First-principles data

[PBEsol] zinc selenide (space group P6₄22): electron band mass = 0.07 mₑ; vs experiment: ZnSe (F-43m): electron mass = 0.14 m_e (298 K)
[PBE] ordered Ge₁.₅Si₁.₅N₄ (space group C2), keeping the Zr₃Si₃N₈ lattice: electron band mass = 0.22 mₑ
[PBE+D3(BJ)] SnTiI₈ (space group P2) (remark: doubtful): electron band mass = 1.09 mₑ
[PBEsol] Sn₂GeSe₆, two-dimensional crystal, biaxial in-plane strain ε = +6%: electron band mass = 0.34 mₑ
[GLLB-SC] Ca3P2 (space group P-3m1), +2% uniaxial strain along [11-20], other dimensions held: electron band mass = 0.60 mₑ
[PBEsol] barium dititanate (space group C2), -1.2% isotropic strain within the (100) plane: electron band mass = 0.94 mₑ
[PBE] Na₃VAs₂Cl₂ (space group Fmm2) (remark: doubtful): electron band mass = 3.49 mₑ
[PBE] NaLaZr₂O₆ (space group Pmma), +2.4% isotropic strain within the (010) plane: electron band mass = 0.79 mₑ
[PBE] Sc₅AlN₆ (space group P31m): electron band mass = 0.48 mₑ
[r²SCAN] ordered Si₀.₅Ge₂.₅N₄ (space group Cc), -0.8% isotropic strain within the (001) plane: electron band mass = 0.31 mₑ
[rev-vdW-DF2] WMoS2Se2 (space group Pm), -3% biaxial strain in the (001) plane (remark: doubtful): electron band mass = 0.47 mₑ
[LDA] LaScBr₄Cl₂ (space group Pm), -0.75% strain applied along the [001] axis (remark: doubtful: the cell may not be fully relaxed): electron band mass = 2.03 mₑ
[PBEsol] Y₂InN₃ (space group P-3m1): electron band mass = 0.41 mₑ
[PBE] LaTiTaO6 (space group Pna21), -0.75% biaxial strain in the (001) plane (remark: doubtful): electron band mass = 1.96 mₑ
[r²SCAN] NaNbS₃ (space group R3c) (remark: doubtful): electron band mass = 0.57 mₑ
[r²SCAN] GaTaC₂ (space group P6₃mc): electron band mass = 0.57 mₑ
[TPSS] MnBi₂S₄ (space group R-3m): electron band mass = 0.25 mₑ
[PBE] Li₄AgBr₅ (space group I4/mmm): electron band mass = 0.39 mₑ
[r²SCAN] InAgTi₂O₆ (space group I-42m): electron band mass = 0.39 mₑ
[PBEsol] ordered ScIn₀.₅Al₀.₅O₃ (space group P-6m2), keeping the Sc₂YAlO₆ lattice: electron band mass = 0.51 mₑ
[PBE] Ga₄Al₂P₃As₃ (space group Cm), +2% strain applied along the [010] axis: electron band mass = 0.09 mₑ
[GLLB-SC] Al₃B₅N₈ (space group Cm), +2% strain applied along the [100] axis: electron band mass = 0.43 mₑ
[LDA] Na5InSe2S2 (space group P21), +1% uniaxial strain along [001]: electron band mass = 0.21 mₑ
[vdW-DF-C09] PbCdSSe (space group R3m): electron band mass = 0.21 mₑ
[PBEsol] InAlO₃ (space group P6₃/mmc), +1.5% isotropic strain within the (0001) plane: electron band mass = 0.26 mₑ
[PBE] Zn₂InGaO₅ (space group P6₃/mmc): electron band mass = 0.18 mₑ; vs experiment: electron mass = 0.2 m_e (Seebeck coefficient against carrier density)
[PBEsol] CsBrF (space group I4/mmm), +1.5% isotropic strain within the (001) plane: electron band mass = 1.34 mₑ
[r²SCAN] VReSe4, sheet, on the lattice of VReS4: electron band mass = 0.50 mₑ
[WC+SOC] LiAgCl₂ (space group P3m1): electron band mass = 0.41 mₑ
[LDA] AlSe, sheet (remark: doubtful): electron band mass = 0.49 mₑ
[PBEsol] ordered Mg₀.₂₅Zn₀.₇₅O (space group Pm), -0.75% isotropic strain within the (010) plane: electron band mass = 0.19 mₑ
[optB88-vdW] ordered In₀.₅Al₀.₅Sb₀.₂₅As₀.₇₅ (space group Pm): electron band mass = 0.05 mₑ